First-principles data

AgAlS₂ (space group #194); GW (G0W0@LDA); calculated minimum direct band gap: 3.045 eV [measured: AgAlS2 (chalcopyrite, I-42d): band gap 3.13 eV]
ZnTe (space group #216), -0.8% [111] uniaxial strain; HSE06; calculated minimum direct band gap: 2.224 eV [measured: unstrained ZnTe (F-43m): band gap 2.26 eV]
1T-SnSe2 (space group P-3m1), +1.5% uniaxial strain along [1-100]; QSGW; calculated minimum direct band gap: 1.972 eV [measured: unstrained SnSe2 (CdI2 type (C6), P-3m1): smallest direct gap 1.62 eV (direct transition, optical absorption)]
CdPbF₆ (space group #148), keeping the CdRhF₆ lattice; HSE06; calculated minimum direct band gap: 4.539 eV
CdIn₄P₄Se (space group #160); PBE0+SOC; calculated minimum direct band gap: 1.813 eV
HgCd₂S₂Se (space group #44); MS-PBEl; calculated minimum direct band gap: 0.501 eV
FrCs3Cl4 (space group Cmmm); HSEsol; calculated minimum direct band gap: 5.918 eV; Voigt–Reuss–Hill shear modulus: 6.64 GPa; E_VRH: 17.33 GPa; Poisson's ratio (Hill): 0.305; polycrystalline longitudinal elastic wave velocity vl: 2.500 km/s; shear sound speed (polycrystalline): 1.324 km/s
CsO₄Br (space group #216), keeping the CsO₄Cl lattice; r2SCAN-L; calculated minimum direct band gap: 3.140 eV
Cs₃SeO₄H (space group #215); B1WC; calculated minimum direct band gap: 3.752 eV
KHBr₂ (space group #166); PBEsol; calculated minimum direct band gap: 4.618 eV
ordered Mg₀.₇₅Zn₀.₂₅O (space group #129), under biaxial strain of -0.75% in the (001) plane; HSE06; calculated minimum direct band gap: 5.375 eV
NaLiS2 (space group P-6m2); HISS; calculated minimum direct band gap: 3.252 eV; direction-averaged hole mass mh (harmonic mean): 0.841 mₑ; elastic stiffness constant C11: 36.60 GPa; elastic stiffness constant C12: 56.33 GPa; elastic stiffness constant C13: -5.12 GPa; elastic stiffness constant C33: 114.3 GPa